Computed values

Q: What does r2SCAN give for Nb (Im-3m) (at 12 GPa)?
A: The density of states within about 0.2 eV of the Fermi level is 1.369 states/eV per atom, the mean Fermi velocity is 6.195 10⁵ m/s, the Drude plasma energy (mean over directions) is 9.837 eV and the resistivity times mean free path, ρλ (mean over directions) is 3.779 10⁻¹⁶ Ω m².
In experiments on Nb (Im-3m) at ambient pressure, the plasma energy is 7.21 eV (from infrared Drude fit, optical) and the product of resistivity and mean free path is 3.72 10⁻¹⁶ Ω m² (the material constant of Mayadas et al.).

Task: estimate the r2SCAN+D3(BJ) result for MgZn2O3 (I-4m2).
Answer: theoretical smallest direct gap 1.954 eV
Experiment gives MgZn2O3 (alloy, P63mc) a band gap of 3.99 eV (film, optical transmission).